Simulation summary

r2SCAN+rVV10 gives C12H20N4O2 in P-1, triclinic an average volume per atom of 8 Å³/atom.
HSE06 hybrid DFT predicts that RuRhInSn in Pmmm, orthorhombic has a calculated band-gap energy of 0.0 eV.
r2SCAN meta-GGA predicts that Nb4MoGe3 in I4/mcm has a CIELAB lightness of 79, an a* of 2, a b* (CIELAB color) of 2 and a CIELAB chroma C* of 3.
r2SCAN+rVV10 shifted to the HSE06 gap predicts that C13H19F2NO5 in P-1, triclinic has a direct absorption onset at α = 1 μm⁻¹ of 4.27 eV, a calculated E_onset − Eg of 0.03 eV, a direct absorption onset at α = 10 μm⁻¹ of 4.27 eV, an optical absorption coefficient for vertical transitions at a wavelength of 589 nm of 0.00 per μm and an ideal solar cell efficiency for a 0.5 μm thick absorber with direct absorption only of 0.0 %.
r2SCAN+rVV10 predicts that C12H12O3 in P-1, triclinic has a number of electrons in occupied 2p states per C atom of 2.8, an occupied C 2p band center relative to the valence band maximum of -5.07 eV, a number of electrons in occupied 1s states per H atom of 0.7, an occupied H 1s band center relative to the valence band maximum of -5.58 eV, a number of electrons in occupied 2p states per O atom of 4.6 and an occupied O 2p band center relative to the valence band maximum of -4.19 eV.
r2SCAN+U gives CuCrO2 in R-3m, rhombohedral an E_f of -1.7 eV/atom. As measured, it has a formation enthalpy of -670.8 kJ/mol (delafossite 3R, powder, 298 K, third-law analysis of literature emf data with measured heat capacity).
r2SCAN+rVV10 gives Rb2LiNbS4 in P-1, triclinic an avg. Bader charge (Rb) of 0.83 e, an avg. Bader charge (Li) of 0.89 e, an avg. Bader charge (Nb) of 1.92 e and an avg. Bader charge (S) of -1.12 e.
r2SCAN meta-GGA predicts that Sc2Ti2Sb2N in I4/mmm, tetragonal has a magnetization M of 0.0 μB per atom.
r2SCAN+U predicts that Mn2HfTaO8 in Cmmm, orthorhombic (remark: metallic, and in good metals electrons carry most of the heat) has a K/μ of 2.06, a longitudinal elastic wave velocity (vl) of 6.69 km/s, a speed of sound (transverse waves) of 3.63 km/s, an average sound velocity of 4.05 km/s, a Debye temperature of 542 K and a theoretical minimum κL of 1.6 W m⁻¹ K⁻¹.
r2SCAN+U gives SrU(BO3)2 in R-3, rhombohedral a conduction-band effective mass of 9.70 m₀.
r2SCAN+rVV10 predicts that C22H20N2O18U2 in P-1, triclinic has a mean Bader basin volume V_Bader of N of 13.4 Å³, a mean Bader basin volume V_Bader of H of 4.8 Å³, a mean Bader basin volume V_Bader of U of 14.5 Å³, a mean Bader basin volume V_Bader of C of 7.7 Å³ and a mean Bader basin volume V_Bader of O of 16.0 Å³.
r2SCAN meta-GGA predicts that Li4Ba3Sn8 in C2/m, monoclinic has a nearest-neighbour Li–Sn distance of 2.78 Å, a dNN(Sn–Sn) of 2.90 Å and a nearest-neighbour Ba–Sn distance of 3.58 Å.
r2SCAN meta-GGA predicts that Eu2AlSbO7 in Imma, orthorhombic has a depth of the other spin channel's band edge below the valence band maximum of 0.54 eV and an energy separation between the spin-up and spin-down conduction band minima of 3.12 eV.
r2SCAN+U predicts that NiPtO2 in R-3m, rhombohedral has a magnetization M of 0.3 μB per atom.
r2SCAN+rVV10 gives RbKPdCl4 in Pmmm, orthorhombic an average volume per atom of 30 Å³/atom.
r2SCAN+rVV10 gives Ge2IBr3 in C2/m, monoclinic an E_hull of 17 meV/atom, an atomization energy per atom of 2.82 eV/atom, a volumetric mass density of 4.50 g/cm^3 and a formation energy with SOC of -0.476 eV/atom.
HSE06 hybrid DFT gives RbLuBeF6 in P2_1/m, monoclinic a calculated band-gap energy of 9.8 eV.
r2SCAN meta-GGA predicts that CaMg2Au8 in C2/m, monoclinic has a calculated band-gap energy of 0.0 eV.
r2SCAN+U+rVV10 predicts that Cs3MoBr6 in P2_1/c, monoclinic has a nearest-neighbour Mo–Br distance of 2.62 Å and a nearest-neighbour Cs–Br distance of 3.41 Å.
r2SCAN meta-GGA gives Nb6NiGa2 in P-62m an EFG Vzz (Ni) of 1.63 ×10²¹ V/m², a Ni quadrupolar asymmetry parameter ηQ of 0.00, a Ni quadrupolar coupling magnitude of 6.37 MHz, a highest Ni NQR frequency of 3.18 MHz, an EFG Vzz (Ga) of 5.70 ×10²¹ V/m² and a Ga quadrupolar asymmetry parameter ηQ of 0.00.
r2SCAN meta-GGA predicts that VCr2C in Cmcm has an avg. Bader charge (V) of 0.95 e, an avg. Bader charge (Cr) of 0.35 e and an avg. Bader charge (C) of -1.64 e.
r2SCAN meta-GGA gives W2FePt in P4/mmm a size of the spin moment per iron atom with spin-orbit interaction included of 2.45 Bohr magnetons.
r2SCAN meta-GGA predicts that V6MnGa in Amm2 has a partial DOS of V 3d states at EF per eV and V atom of 0.90, a partial DOS of Mn 3d states at EF per eV and Mn atom of 0.68, a partial DOS of Ga 4s states at EF per eV and Ga atom of 0.027 and a partial DOS of Ga 4p states at EF per eV and Ga atom of 0.29.
r2SCAN meta-GGA predicts that YScMg6 in P4/mmm, tetragonal has a shear modulus of 18.2 GPa, a modulus of elasticity in tension of 47.9 GPa, a Poisson ratio (ν) of 0.32, a volumetric mass density of 2.41 g/cm^3, a bulk modulus −V(∂P/∂V) of 43.3 GPa and a universal elastic anisotropy index of 11.